DFT results

formula	space group	case	theory	remark	result	experiment
Te$_{2}$Se	R3m	2D sheet, 4-layer slab	LDA	doubtful	work function Φ 5.72 eV	-
Sr$_{2}$Zn$_{3}$As$_{2}$O$_{2}$	I4/mmm	-	PET-OMat-S (machine-learned potential)	-	cell volume per atom 18.1 Å3/atom	-
TaCrGe	-	(10-10) film, about 12 Å thick (on the ordered crystal's own axes), with W for the outermost Ta	r2SCAN	doubtful	average DOS within approximately ±0.2 eV of the Fermi level 0.487 states/eV per atom; spin polarisation near the Fermi level -19.48 %; largest local magnetic moment (spin contribution) 3.062 μB	-
MgSc$_{3}$Ru$_{2}$	P4/mmm	(110) facet, slab thickness = 6.8 Å	HSE06	-	average DOS within approximately ±0.2 eV of the Fermi level 0.611 states/eV per atom	-
In4PSb3	R3m	-	r2SCAN	-	cell volume per atom 32.8 Å3/atom	-
HfZrAuAg	P4mm	(110) facet, slab thickness = 12.2 Å	r²SCAN+SOC	-	work function Φ 4.30 eV	-
Sn$_{3}$Si$_{13}$	Cm	neutral interstitial lithium, Si-rich limit, 32-atom supercell	r²SCAN+rVV10	doubtful: it includes the strain energy of another functional's geometry	E$_{form}$ 0.16 eV	-
Na$_{2}$O (disodium oxide)	P4$_{2}$/mnm	-	HSE06	-	cell volume per atom 16.5 Å3/atom	Na2O (Fm-3m): volume = 14.25 Å³/atom (diffraction)
Pt4S2Se3Te3	Cm	sheet, 1 layer	r²SCAN+D3(BJ)	-	cleaving energy 0.52 J/m2	-
La2Pd4P3	I-4m2	(100) surface, 8.3 Å film	r²SCAN+SOC	doubtful: it includes the strain energy of another functional's geometry	surface energy per unit area 1.38 J/m2	-
Li$_{3}$Al$_{2}$GaS$_{6}$	Cm	-	r2SCAN	doubtful	reciprocal of the direction-averaged inverse hole effective mass 0.642 m₀	-
AlNbO$_{4}$ (aluminium niobate)	C2/c	(010) facet, slab thickness = 10.1 Å	r2SCAN	-	surface energy per unit area 1.68 J/m2	-